Calculated properties

According to DFT-PBEsol, KO3Br (R3m) has an orientationally averaged electronic relative permittivity εr,∞ of 2.755, a long-wavelength index of refraction (isotropic average) of 1.660 and an optical birefringence (extraordinary minus ordinary) of -0.139. In experiments on it, the refractive index is 1.678 (trigonal, at 589 nm, in the basal plane).
At the DFT-PBEsol level, cadmium metastannate (CdSnO3) (C2/m) (-1.6% biaxial strain in the (100) plane) shows a strain energy of 3.778 meV per atom and an avg. in-plane stress (+ = tension) of -2.598 GPa.
According to r2SCAN+rVV10, ScPdZn (Cmcm) has a cell volume per atom of 17 Å3/atom.
According to SevenNet-l3i5+D3(BJ) (machine-learned potential), ordered GaP0.4As0.4Sb0.2 (Imm2) has a cell volume per atom of 23 Å3/atom.
At the PET-OMat-S (machine-learned potential) level, Sr2Ga3Al5 (P2) (at 3 GPa) shows a cell volume per atom of 21 Å3/atom.
At the r2SCAN+D3(BJ) level, WHfS4 (P-3m1) shows a cell volume per atom of 20 Å3/atom.
According to PBE+D3(BJ), HfZrNbTe6 (P3m1) has a near-Fermi-level density of states (DOS, window half-width ≈ 0.2 eV) of 0.495 states/eV per atom.
According to HSE06@PBE, w-boron nitride (+3% uniaxial strain along [11-20], other dimensions held) has a calculated smallest valence-to-conduction band gap at the same k-point of 9.554 eV. In experiments on BN (hexagonal layered, P63/mmc), the smallest direct gap is 6.36 eV (film, 300 K, photocurrent excitation spectroscopy).
According to GFN1-xTB (tight binding), GeSi9C2 (P3m1) (+0.75% biaxial strain in the (0001) plane) has a cell volume per atom of 19 Å3/atom.
At the DFT-PBE level, HfWO5 (I4mm) shows a calculated band gap Eg of 1.6 eV.
At the DFT-PBEsol level, ordered Cs2Sn0.5Ge0.5Cl6 (R-3m) shows a C33 of 20.65 GPa, a C44 of 5.50 GPa, a ν_VRH of 0.268, a vL (polycrystal) of 2.341 km/s, a transverse acoustic velocity vT in polycrystalline form of 1.318 km/s and a Debye temperature (elastic) of 140.1 K.
At the DFT-PBEsol level, ordered In0.5Ga0.5P0.75As0.25 (Pm) (on the lattice of In2Al2P3As) (remark: doubtful: the gap is so narrow that the bands may be inverted) shows a conduction-band effective mass of 0.05 m0.